Simulation summary

At the HSE06+D3(BJ) level, Bi$_2$SbScTe$_6$ (Pm) shows a calculated widest gap near the Fermi level of 0.966 eV and a calculated gap between filled and empty levels of 0.966 eV.
At the r2SCAN level, Fe substituting for Ru in Mg2RuPt9 (P4/mmm) (1 in 4) (remark: doubtful: the cells may be in different spin or electronic states, so their differences needn't come from the stated change) shows a substitution energy of -1.82 eV.
At the HSE12s level, a neutral nitrogen antisite on the phosphorus site in In$_5$NP$_4$ (I-4) (simulation box of 30 atoms) shows a calculated widest gap near the Fermi level of 0.634 eV and a calculated gap between filled and empty levels of 0.634 eV.
Measurements on undoped Sr2Ta2O7 (Cmcm) find a band gap of 4.55 eV (powder). According to HSE06, K substituting for Sr (12-fold site) in Sr2Ta2O7 (Cmcm) (1 in 8) has a calculated widest gap near the Fermi level of 4.424 eV and a calculated gap between filled and empty levels of 0.000 eV.
Measurements on F2HNa (R-3m) find a density of 2.14 g/cm³. According to HSE06, F$_2$HNa (Pnnm) has a lattice constant a of 4.728 Å, a lattice constant b of 5.565 Å, a lattice constant c of 3.431 Å, a density of 2.281 g/cm³, a mean distance to the nearest neighbour of 1.432 Å and a shortest distance between two atoms of 1.134 Å.
According to PBEsol, Ir$_3$MoTi$_4$ (I4/mmm) has an elastic constant C33 of 402.9 GPa, an elastic constant C44 of 100.5 GPa, a Poisson's ratio (Hill average) of 0.342, a longitudinal speed of sound in a polycrystal of 5.334 km/s, a transverse speed of sound in a polycrystal of 2.612 km/s and an elastic Debye temperature of 357.0 K.
According to PBEsol, Al$_4$LaNb$_2$(100) (I4/mmm) (d$_{slab}$ = 7.0 Å) has a surface energy of 1.71 J/m².
According to SCAN+rVV10, gold incorporated on the copper sublattice in AgCuMg (P4/nmm) (1 in every 8 substituted) has a density of states within about 0.4 eV of the Fermi level of 0.290 states/eV per atom.
At the PET-MAD-S 1.6 (machine-learned potential) level, Ga substituting for In in LaPd9In2 (P4/mmm) (1 in 4) shows a substitution energy of 0.14 eV.
According to HSE06, Au substituting for Pb (site 1 of 6) in Pb6SSe3Te2 (Pmm2) (1 in 24) (remark: doubtful: it includes the strain energy of another functional's geometry) has a substitution energy of 1.98 eV.
At the r2SCAN level, monoclinic InGaAl2NP3 (Cm, #8) shows a density of 3.731 g/cm³, a mean distance to the nearest neighbour of 2.247 Å, a lattice constant a of 25.68 Å, a lattice constant b of 3.775 Å, a lattice constant c of 6.561 Å and a β of the conventional cell of 104.7 °.
Measurements on LiZnPO4 (Cc) find a volume of 11.97 Å³/atom (diffraction). At the PBEsol level, LiZnPO4 (I-4) shows a volume of 11.9 Å³ per atom.
At the r2SCAN level, iodine incorporated on the chlorine sublattice (site 1 of 2) in BrCl$_5$Cs$_2$Ni (I4mm) (I doping level: 5%) (remark: doubtful) shows a reflectance at 589 nm of 8.065 % and a refractive index at 589 nm of 1.433.
In experiments on undoped ZnSnP2 (chalcopyrite, I-42d), the band gap is 1.6 eV (direct, approximate value). At the HSEsol level, Hf substituting for Sn in chalcopyrite ZnSnP2 (I-42d) (1 in 8) shows a calculated widest gap near the Fermi level of 1.702 eV and a calculated gap between filled and empty levels of 1.702 eV.
According to rVV10, InGaSTe (R3m) has a mean electron effective mass of 0.11 electron masses.
At the PBE0 level, bromine incorporated on the chlorine sublattice (site 2 of 2) in Cl$_3$InK (R3) (Br doping level: 16.7%) shows a calculated widest gap near the Fermi level of 3.765 eV and a calculated gap between filled and empty levels of 3.765 eV.
At the LDA level, In3Al4P4Sb3 (R3m) shows a density of states within about 0.4 eV of the Fermi level of 0.144 states/eV per atom.
According to PBEsol, a neutral aluminum-site vacancy (next to 6 Al, 2 Cu and 2 Ir) in Al$_6$CuIrTi (P4mm) (36-site supercell, all Δμ = 0 relative to the elemental phases) has a formation energy of 1.38 eV.
According to r2SCAN, Au$_2$CsF$_7$(001) (C2/c) (d$_{slab}$ = 6.3 Å) has an ionization potential of 8.19 eV.
At the r2SCAN level, tantalum incorporated on the tungsten sublattice in Rh$_3$W (P6$_3$/mmc) (1 in every 6 substituted) shows a substitution energy of -1.47 eV.
At the rVV10 level, NiNb2S6 (C2/m) shows a calculated band gap of 0.00 eV.
At the r2SCAN level, a neutral bismuth-site vacancy in BiCsNa$_2$ (Pmmn) (32-site supercell, all Δμ = 0 relative to the elemental phases) shows a formation energy of 3.05 eV.
According to OFR2, cubic NZr has a density of states within about 0.2 eV of the Fermi level of 0.334 states/eV per atom and a mean Fermi velocity of 10.14 10⁵ m/s.
At the rVV10 level, Hf$_2$PtSe$_{10}$Sn$_2$ (Cm) (remark: without LO-TO splitting) shows a highest zone-center phonon frequency of 221 cm⁻¹.
According to PBEsol, Sc6Te3S2 (C2) (remark: doubtful: the cell and its end members may not have kept one structure) has an energy of mixing from Sc6S5 and Sc6Te5 in the C2/m structure of 26.45 meV/atom.
At the HSE06 level, a slab cut parallel to the (11-20) plane of Au$_2$InSn (thickness ≈ 8 Å, indices referred to the ordered cell, Ag substituted for the outermost In) shows a density of states within about 0.2 eV of the Fermi level of 0.314 states/eV per atom.
According to r2SCAN, the (110) surface of Ca5Au4Ge (P4/mmm) (5.0 Å film) has a surface energy of 0.67 J/m².
At the vdW-DF-C09 level, a neutral sulfur-site vacancy (site 1 of 7) in Hf$_3$S$_7$SeZr (Pm) (simulation box of 24 atoms) (remark: doubtful: the moment doesn't fit the electron count, so bands are partly filled on this k-mesh) shows a net spin moment of the cell of 1.572 μB and a largest spin moment on one atom of 0.367 μB.
At the HSE06 level, AuRbS$_2$ (P4/mbm) shows a calculated band gap of 2.20 eV.
At the PBEsol level, Bi$_6$CeLa$_2$Sn$_3$ (C2/m) shows a volume of 28.4 Å³ per atom.
At the r2SCAN+D3(BJ) level, hafnium incorporated on the lanthanum sublattice in CaF$_6$LaNa (P3) (1 in every 6 substituted) (remark: doubtful: the cell isn't fully relaxed) shows a net spin moment of the cell of 1 μB and a largest spin moment on one atom of 0.189 μB.
At the PBEsol level, the (0001) surface of CoNi2Al2 (R-3m) (9.7 Å film) shows a net magnetic moment of 0.07 μB per atom.